Simulation summary

compound	system	functional	atomic volume [Å^3/atom]	measured
B2 NiAl	-0.8% biaxial strain in the (111) plane	GGA-PBEsol	11.6	unstrained NiAl (Pm-3m): volume 11.96 Å³/atom (diffraction)